First-principles data

TiMoC2 (space group R-3m, No. 166), neutral antisite Ti on the Mo sublattice (Ti_{Mo}), 28 atoms per supercell, pure elements as reference
functional: r²SCAN
formation enthalpy: -2.10 eV

TaNb2C3 (space group P2/m, No. 10), neutral interstitial H (H_{i}), 24 atoms/cell
functional: r²SCAN
maximum host-atom displacement Δr_max: 0.158 Å

YCo2Au2As2 (space group Pm)
functional: GGA-PBEsol
remark: doubtful
largest atomic spin magnetic moment: 0.152 μB

thortveitite-type In2Si2O7
functional: GGA-PBE
volume: 12.4 A^3/atom
observed: volume = 11.89 Å³/atom (300 K, diffraction)

RhCo2 (space group P-3m1, No. 164)
functional: GGA-PBE
electronic DOS in a window of about ±0.2 eV centered on the Fermi energy: 1.237 states/eV per atom
mean magnitude of the group velocity on the Fermi surface: 3.168 10⁵ m/s
spin polarization P close to the Fermi level: -46.65 %
largest atomic spin magnetic moment: 1.862 μB

Si2CGe (space group P63mc), B substituting for C, 1 in 8
functional: PBE+D3
remark: doubtful: it includes the strain energy of another functional's geometry
ΔE_sub: -1.54 eV

In5AlN6 (space group P3m1, No. 156), As at the N position (As_{N}) (site 1 of 6), 1 out of 18
functional: r²SCAN
a: 3.513 Å
c-axis lattice parameter: 17.18 Å
average distance from the impurity site to the 4 nearest atoms: 2.499 Å
relative change in volume per atom: 3.672 %

La2O3 (space group P-3m1, No. 164), neutral La self-interstitial (La_{i}), -1% biaxial strain in the (0001) plane, 30-atom supercell
functional: HSE
calculated max. energy gap near EF: 4.121 eV
calculated energy of the lowest unoccupied state relative to the highest occupied state: 0.000 eV
observed: undoped La2O3 (P-3m1): band gap = 5.4 eV (single crystal, optical absorption edge)